Simulation summary

PBE0 gives SrMgFeH6 (space group F-43m) a theoretical direct band gap of 4.492 eV.

LDA predicts that PbCdS2 (space group Cm) has a theoretical direct band gap of 1.412 eV.

PW91 gives CdZnTe2 (space group P3m1) a theoretical direct band gap of 0.648 eV.

PBE predicts that Nb2O5 (space group Cmmm) has a theoretical direct band gap of 2.245 eV. In the lab, Nb2O5 (orthorhombic T-phase, Pbam) shows a band gap of 3.42 eV (powder, UV-vis spectroscopy).

PBE gives a two-dimensional crystal of ordered Cd0.5Zn0.5Cl2 (biaxial in-plane strain ε = +2%) a theoretical direct band gap of 3.935 eV.

PBEsol gives layered LiCoO2 (space group R-3m) ([0001] axis strained uniaxially by +4.5%) (remark: doubtful) a theoretical direct band gap of 0.985 eV.

HSE06 predicts that ZrCl4 (space group P2/c) (P = 3 GPa) has a theoretical direct band gap of 4.474 eV.

GW (G₀W₀@PBEsol) gives alpha-NaAlO2 (space group R-3m) (under biaxial strain of +2.4% in the (0001) plane) a theoretical direct band gap of 6.991 eV.